* Au5Ni(100) [C2/m], film 17.5 angstroms in thickness: HSE electron work function 5.02 eV
* BaTiF6, (11-20) film, about 7 Å thick, with Cl for the outermost F: GGA-PBEsol VBM depth below vacuum 7.98 eV
* InRh5Sc4(110) [P4/mmm], film 9.1 angstroms in thickness: HSE (remark: doubtful: the k-mesh, or the interpolation on it, may be too coarse) electron work function 4.10 eV
* Nb5MoSn2 [P-4m2], V substituting for Nb (site 1 of 2), 10% V: r2SCAN+D3(BJ)-ATM density of electronic states g(E) within roughly 0.4 eV on either side of the Fermi level 0.952 states/eV per atom
* Na2HgBr4 [Cmmm], neutral Br vacancy (4-fold site), 28-atom cell, from the pure elements: r2SCAN+D3(BJ)-ATM formation energy E_f 2.78 eV
* ZrO2 (zirconium dioxide) [Pnma]: PET-OMat-S+D3(BJ) (machine-learned potential) volume 14.2 Å³ per atom; vs experiment: ZrO2 (P21/c): volume 11.74 Å³/atom (diffraction)
* CrRbSe2(11-20) [R-3m], film 7.6 angstroms in thickness: r²SCAN nearest-neighbor distance averaged over all atoms 2.702 Å, film thickness t from the outermost nuclear positions 6.930 Å, minimum distance between any two atoms 2.413 Å
* CmCd3O4 [Pm-3m]: r²SCAN net magnetic moment μ 0.88 μB per atom
* In4GaAl3Sb8 [Fmm2], neutral Al-on-In antisite, 32-atom cell, from the pure elements: r²SCAN formation energy E_f -0.02 eV
* In4Pd5Hf(110) [P4/mmm], film 9.4 angstroms in thickness: r²SCAN electron work function 4.40 eV
* Al2NiTi [P3m1], substitutional Au on the Ni site (Au(Ni)), 1 in every 9 substituted: LDA (remark: doubtful: it includes the strain energy of another functional's geometry) ΔE_sub 0.20 eV
* CuCo2Ti3(110) [P4/mmm], film 8.3 angstroms in thickness: SOGGA (remark: doubtful: it includes the strain energy of another functional's geometry) surface energy per unit area 2.06 J/m²
* In2AgAu6(100) [P42/mnm], film 8.9 angstroms in thickness: r²SCAN surface energy per unit area 0.91 J/m²
* Rh2BaP2 [I4/mmm], substitutional Fe on the Rh site (Fe(Rh)), 1 in every 10 substituted: MACE-MPA-0 (machine-learned potential) ΔE_sub 0.35 eV
* Hf3IrAl3Si2 [P-62m], (10-10) surface, 11.3 Å film: r²SCAN surface energy per unit area 1.57 J/m²
* NbAlMg4O8 [F-43m], neutral missing Nb atom (v(Nb)), 56 atoms/cell: SCAN+rVV10 net spin magnetic moment per cell 5 μB, largest local spin magnetic moment μ_spin 0.717 μB